Computed values

r2SCAN+rVV10 gives CTeO5 (space group P-1, #2) a cell volume per atom of 13 Å3/atom. r2SCAN predicts that Hf2TiN4 (hafnium titanium nitride) (space group P2/c, #13) has a cell volume per atom of 12 Å3/atom. r2SCAN+rVV10 gives Cu2TiO3(SeO3) (space group P-1, #2) a cell volume per atom of 12 Å3/atom. r2SCAN+rVV10 predicts that Ba2P (space group I4/mmm) has a cell volume per atom of 38 Å3/atom. r2SCAN+rVV10 predicts that Y2TiSe5 (yttrium titanium selenide) (space group Pnma, #62) (NM calculation) has a cell volume per atom of 22 Å3/atom. r2SCAN+rVV10 predicts that YNi4PSe4 (space group R3, #146) has a cell volume per atom of 19 Å3/atom. r2SCAN gives Ag3(HSeO4)(SeO4) (space group P1, #1) a cell volume per atom of 14 Å3/atom. r2SCAN predicts that TiPd3Si3 (space group Cmcm) has a cell volume per atom of 14 Å3/atom. r2SCAN predicts that FeGaN2 (iron gallium nitride) (space group I-42d, #122) has a cell volume per atom of 11 Å3/atom. r2SCAN+U gives NiCoO2 (nickel cobalt oxide) (space group Pnnm, #58) a cell volume per atom of 9 Å3/atom. r2SCAN+rVV10 predicts that AsTeO4Br (space group P4/n, #85) has a cell volume per atom of 19 Å3/atom. r2SCAN+U predicts that FeV2O5 (iron vanadium oxide) (space group P-1, #2) has a cell volume per atom of 12 Å3/atom. r2SCAN+U+rVV10 gives FeScSb2O6 (space group P-1, #2) a cell volume per atom of 15 Å3/atom. r2SCAN gives Sr2AlOsO6 (strontium aluminum osmium oxide) (space group Fm-3m, #225) a cell volume per atom of 12 Å3/atom. r2SCAN+rVV10 predicts that Au2WSiTe5 (space group P-1, #2) has a cell volume per atom of 29 Å3/atom. HSE06 gives Cs2K2Tc2O3(PO4)2 (space group R-3m, #166) a cell volume per atom of 17 Å3/atom. r2SCAN+rVV10 gives GeW2S6 (space group P21/c, #14) a cell volume per atom of 22 Å3/atom. PBEsol predicts that NiPd6TlH2 (space group P4/mmm) has a cell volume per atom of 12 Å3/atom. r2SCAN predicts that Ni3AlSn (space group P21/c) has a cell volume per atom of 13 Å3/atom. r2SCAN+U predicts that RbTlFeCrVO5(PO4) (space group C2/m, #12) has a cell volume per atom of 15 Å3/atom. r2SCAN+rVV10 gives TcCCl7 (space group P-1, #2) a cell volume per atom of 23 Å3/atom. r2SCAN predicts that Nd(CO3)2 (space group C2/c, #15) has a cell volume per atom of 12 Å3/atom. r2SCAN gives Ti15FeC15N (space group R-3m, #166) a cell volume per atom of 10 Å3/atom. r2SCAN gives Y9C (yttrium carbide) (space group Cmcm, #63) a cell volume per atom of 31 Å3/atom. r2SCAN predicts that Cu3GaO6 (copper gallium oxide) (space group C2/m, #12) has a cell volume per atom of 10 Å3/atom. r2SCAN+U gives Fe5Ga2O10 (iron gallium oxide) (space group C2, #5) a cell volume per atom of 11 Å3/atom. In the lab, MgF2 (P42/mnm) shows a volume of 10.73 Å³/atom (diffraction). r2SCAN predicts that magnesium fluoride (MgF2) (space group Pn-3m, #224) has a cell volume per atom of 13 Å3/atom. r2SCAN predicts that MgNb2O4 (space group Pnnm) has a cell volume per atom of 11 Å3/atom. r2SCAN+rVV10 predicts that intermetallic Mg2CuSn (space group F-43m, #216) has a cell volume per atom of 19 Å3/atom. r2SCAN+U predicts that Mg3VO4 (magnesium vanadium oxide) (space group P4/mmm, #123) has a cell volume per atom of 10 Å3/atom. r2SCAN+rVV10 gives Mg2GaPN4 (space group Pmn21, #31) a cell volume per atom of 11 Å3/atom. r2SCAN predicts that intermetallic Co3Pd4 (space group I4/mmm, #139) has a cell volume per atom of 13 Å3/atom.